Hf3ZrO8 in P-4m2, No. 115 by GGA-PBE => a 4.012 Å, c-axis lattice parameter 10.63 Å
AlNaCs2Cl6 in Fm-3m, No. 225 by GGA-PBEsol => a 10.21 Å
C54 TiSi2 in Fddd by GGA-PBE => a 4.802 Å, b 8.262 Å, c-axis lattice parameter 8.567 Å; vs lab value: a = 4.8, b = 8.268, c = 8.552 Å (diffraction, on the paper's own axes)
Au2Cu2In3Sn in P3m1 by GGA-PBEsol => a 4.209 Å, c-axis lattice parameter 10.44 Å
W2TaTi in Cmm2, No. 35 by GGA-PBE => a 3.207 Å, b 4.581 Å, c-axis lattice parameter 9.107 Å, ρ 14.81 g cm⁻³, average nearest-neighbour interatomic distance 2.743 Å, shortest nearest-neighbor distance 2.715 Å
TaSi4C5 in P3m1, No. 156 by GGA-PBE => a 3.151 Å, c-axis lattice parameter 13.14 Å
ZrTiAl2Sb2 in F222, As substituting for Sb, 12.5% As by r²SCAN => a 5.394 Å, b 9.195 Å, c-axis lattice parameter 9.398 Å, ⟨dNN⟩ (dopant site, 14-fold coordination) 3.118 Å, per-atom volume change ΔV/V0 -1.744 %
AlFeLa2O6 in R-3, No. 148 by GGA-PBE (remark: not the ground state) => a 5.537 Å, c-axis lattice parameter 13.37 Å
cuprous oxide in P4_2/nnm, No. 134, fluorine dopant on an oxygen site, +0.8% (001) epitaxial strain, dopant fraction 1/8 by GGA-PBEsol => a 4.283 Å, c-axis lattice parameter 4.253 Å, ⟨dNN⟩ (dopant site, 4-fold coordination) 1.995 Å, per-atom volume change ΔV/V0 2.679 %
SnRb2O2 in P2_12_12_1, No. 19 by GGA-PBE => a 5.896 Å, b 7.647 Å, c-axis lattice parameter 11.48 Å, ρ 4.128 g cm⁻³, average nearest-neighbour interatomic distance 2.379 Å, shortest nearest-neighbor distance 2.029 Å; vs lab value: a = 5.761, b = 7.493, c = 11.167 Å (diffraction, on the paper's own axes)
W2S3Se in Pmm2, No. 25, chromium dopant on a tungsten site (site 3 of 4), 1 out of 8 by r²SCAN+D3(BJ) => a 3.189 Å, b 12.57 Å, c-axis lattice parameter 5.519 Å, ⟨dNN⟩ (dopant site, 6-fold coordination) 2.340 Å, per-atom volume change ΔV/V0 -1.021 %
titanium monoselenide in Pnma, No. 62, tin dopant on a titanium site, doped with 6.25% tin by GGA-PBEsol => a 6.507 Å, b 3.423 Å, c-axis lattice parameter 6.212 Å, ⟨dNN⟩ (dopant site, 8-fold coordination) 2.831 Å, per-atom volume change ΔV/V0 2.736 %
lithium aluminum hexahydride in R-3, No. 148, mercury dopant on an aluminum site (site 2 of 2), 1 out of 4 by r²SCAN => a 8.104 Å, c-axis lattice parameter 9.387 Å, ⟨dNN⟩ (dopant site, 6-fold coordination) 1.917 Å, per-atom volume change ΔV/V0 3.795 %
ZrHf3Se8 in C2/m, No. 12 by r²SCAN+D3(BJ) => a 12.38 Å, b 7.511 Å, c-axis lattice parameter 6.500 Å, ρ 6.913 g cm⁻³, average nearest-neighbour interatomic distance 2.664 Å, conventional unit-cell parameter β 90.01 °
InAl2As2Sb in P3m1 by r²SCAN => a 4.210 Å, c-axis lattice parameter 10.43 Å
In2PAs in P3m1, Si substituting for As (site 2 of 3), 1 in 9 by LDA => a 4.175 Å, c-axis lattice parameter 20.69 Å, ⟨dNN⟩ (dopant site, 4-fold coordination) 2.526 Å, per-atom volume change ΔV/V0 -0.313 %
Sb2STe2 in C2/m, No. 12 by GGA-PBE => a 21.46 Å, b 4.199 Å, c-axis lattice parameter 7.226 Å, ρ 5.435 g cm⁻³, average nearest-neighbour interatomic distance 2.838 Å, conventional unit-cell parameter β 95.17 °
NbBiCl8 in P2, No. 3 by PBE+D3(BJ) => a 6.204 Å, b 7.595 Å, c-axis lattice parameter 6.464 Å, ρ 3.378 g cm⁻³, average nearest-neighbour interatomic distance 2.399 Å, avg. distance from Bi to its 6 NNs 2.775 Å
Sn2S3Te in Imm2, No. 44 by GGA-PBE => a 7.386 Å, b 8.019 Å, c-axis lattice parameter 10.96 Å, ρ 4.719 g cm⁻³, average nearest-neighbour interatomic distance 2.659 Å, shortest nearest-neighbor distance 2.591 Å
calcite LuBO3 in R-3c, Zn substituting for B, 25% Zn by GGA-PBEsol => a 5.022 Å, c-axis lattice parameter 16.03 Å, ⟨dNN⟩ (dopant site, 3-fold coordination) 1.831 Å, per-atom volume change ΔV/V0 3.873 %
WGeSi in I4mm, No. 107, antimony dopant on a germanium site, 1 out of 9 by r²SCAN => a 3.286 Å, c-axis lattice parameter 8.064 Å, ⟨dNN⟩ (dopant site, 10-fold coordination) 2.737 Å, per-atom volume change ΔV/V0 2.016 %
PtHfSi in Pnma, No. 62, silver dopant on a platinum site, 1 out of 8 by GGA-PBE => a 6.598 Å, b 3.917 Å, c-axis lattice parameter 7.589 Å, ⟨dNN⟩ (dopant site, 4-fold coordination) 2.557 Å, per-atom volume change ΔV/V0 0.715 %
Ni3Al4 in R-3m by GGA-PBEsol => a 2.740 Å, c-axis lattice parameter 42.02 Å
SnZrS2Se2 in P2/m, No. 10, bismuth dopant on a selenium site, 1 out of 8 by r²SCAN+D3(BJ) => a 5.954 Å, b 3.717 Å, c-axis lattice parameter 6.776 Å, ⟨dNN⟩ (dopant site, 3-fold coordination) 3.066 Å, per-atom volume change ΔV/V0 0.803 %
YCI in C2/m, No. 12 by PBE+D3(BJ) => a 7.191 Å, b 3.850 Å, c-axis lattice parameter 10.35 Å, ρ 5.291 g cm⁻³, average nearest-neighbour interatomic distance 2.244 Å, conventional unit-cell parameter β 93.84 °; vs lab value: a = 7.174, b = 3.866, c = 10.412 Å (diffraction structure determination, on the paper's own axes)
24R-silicon carbide, boron dopant on a silicon site (site 4 of 8), doped with 4.17% boron by GGA-PBE => a 3.082 Å, c-axis lattice parameter 60.38 Å, ⟨dNN⟩ (dopant site, 4-fold coordination) 1.756 Å, per-atom volume change ΔV/V0 -1.388 %
Sn2Sb2Te5 in R3m, No. 160, magnesium dopant on an antimony site (site 1 of 2), doped with 12.5% magnesium by r²SCAN+rVV10 => a 4.312 Å, c-axis lattice parameter 54.81 Å, ⟨dNN⟩ (dopant site, 6-fold coordination) 2.986 Å, per-atom volume change ΔV/V0 -1.305 %
gold in Fm-3m, No. 225 by GGA-PBE => a 4.154 Å, ρ 18.26 g cm⁻³, average nearest-neighbour interatomic distance 2.937 Å, shortest nearest-neighbor distance 2.937 Å; vs lab value: a = 4.07 Å (cubic), density = 19.32 g/cm³ (fcc, 273 K)
Th2Zn in I4/mcm by r²SCAN => a 7.637 Å, c-axis lattice parameter 5.537 Å, ρ 10.89 g cm⁻³, average nearest-neighbour interatomic distance 3.051 Å, avg. distance from Th to its 15 NNs 3.598 Å; vs lab value: a = 7.614, c = 5.658 Å (C16)
GeSi2N4 in P2_1/m, No. 11 by GGA-PBEsol => a 7.766 Å, b 2.976 Å, c-axis lattice parameter 7.805 Å
silica in P2_1, No. 4 by r²SCAN => a 4.943 Å, b 8.208 Å, c-axis lattice parameter 5.064 Å, ρ 2.225 g cm⁻³, average nearest-neighbour interatomic distance 1.607 Å, conventional unit-cell parameter β 119.2 °; vs lab value: SiO2 (phase not stated): density = 2.65 g/cm³ (crystalline)
tantalum nitride in P-3m1, No. 164, oxygen dopant on a nitrogen site, -1.5% (0001) epitaxial strain, dopant fraction 1/18 by GGA-PBEsol => a 2.849 Å, c-axis lattice parameter 5.917 Å, ⟨dNN⟩ (dopant site, 6-fold coordination) 2.244 Å, per-atom volume change ΔV/V0 0.318 %